compound	space group	system	theory	remark	result	observed
orthorhombic intermetallic CaAlMn2Bi4	Pmm2	on the lattice of CaMgMn2Bi4	GGA-PBEsol	-	average distance from each atom to its closest neighbor 2.890 angstrom	-
hexagonal ordered Sr0.5Ca0.5O	P-6m2	-	GGA-PBE	doubtful: it includes the strain energy of another functional's geometry	ΔHf -2.71 eV/atom	-
RuAsS	P21/c	on the lattice of FeAsS	HSE06	-	theoretical direct band gap 2.172 eV	-
rock salt CaS	Fm-3m	-	PBE+D3	-	theoretical band-gap energy 2.36 eV	band gap 4.43 eV (NaCl structure, 2 K, indirect, X-Gamma)
orthorhombic gadolinium praseodymium nickel phosphide GdPrNi7P4	Pmn2_1	-	PBE+U	4f levels left out	theoretical E_CBM − E_VBM over the mesh k-points only (may exceed the true Eg, taken as 0 if below 0.1 eV) 0.00 eV	-
Ga3SbN4	P-43m	-	GGA-PBE	-	volume 13.9 A^3/atom	-
MgCd2ZnO4	Pm	+2% uniaxial strain along [001]	GGA-PBE	-	CBM effective mass 0.14 m_e	-
rhombohedral intermetallic Na6ZnGa2	R-3m	-	LDA	-	ΔHf -0.01 eV/atom	-
SiSn	R-3m	-	vdW-DF-cx	-	volume 27.0 A^3/atom	-
monoclinic yttrium hafnium titanium oxide Y2HfTiO7	Cm	-3% biaxial strain in the (010) plane	HSE03	-	theoretical band-gap energy 5.51 eV	-
beta-quartz GeO2	P6_222	at 4 GPa	GGA-PBEsol	doubtful	hole effective mass mh* harmonically averaged over directions 3.433 m_e	-
tetragonal vanadium iron nitride VFe3N	P4/mmm	-	MACE-MPA-0 (machine-learned potential)	without LO-TO splitting	top zone-centre optical mode 557 cm⁻¹	-
monoclinic ordered Hf0.5Ti0.5O2	Pc	-	GGA-PBEsol	-	ΔHf -3.41 eV/atom	HfTiO4 (orthorhombic alpha-PbO2 type, disordered, Pbcn): formation enthalpy -2034 kJ/mol, or -3.513 eV/atom (powder, 298 K, oxide-melt solution calorimetry with tabulated oxide enthalpies)
monoclinic copper indium aluminum oxide CuIn2Al3O8	Cm	-0.8% biaxial strain in the (001) plane	GGA-PBE	doubtful	average DOS within approximately ±0.4 eV of the Fermi level 0.111 states/eV per atom	-
trigonal ordered Ta0.25Nb0.75Co2	P3m1	spins ferromagnetic	r²SCAN	doubtful: it includes the strain energy of another functional's geometry	ΔHf -0.06 eV/atom	-
orthorhombic copper gallium tin oxide CuGaSn2O6	Pmm2	-	MACE-MPA-0 (machine-learned potential)	-	ΔHf -1.32 eV/atom	-